Simulation summary

* rutile-type CaCl₂: r2SCAN meta-GGA E_f -2.7 eV per atom; vs lab value: CaCl2 (Pnnm): formation enthalpy = -795 kJ/mol (standard enthalpy, from Born-Haber cycle data)
* CuAu-ordered InCuS₂: PET-OMAD-S (machine-learned potential) E_f -0.5 eV per atom; vs lab value: InCuS2 (I-42d): formation enthalpy = -221.7 kJ/mol, or -0.5744 eV/atom
* AlSe in R3m: rev-vdW-DF2 E_f -0.7 eV per atom
* Ba3Pb2SnS6 in C2: SCAN (remark: doubtful: it includes the strain energy of another functional's geometry) E_f -1.5 eV per atom
* In₄Al₂PAs₅ in P3m1: HSE06 hybrid DFT E_f -0.4 eV per atom
* CuYSn in P6₃mc: HSE06 hybrid DFT E_f -0.7 eV per atom
* Zr2AuCd in P4mm: AM05 E_f -0.3 eV per atom
* MoVAl₆ in P4/mmm: r2SCAN meta-GGA E_f -0.3 eV per atom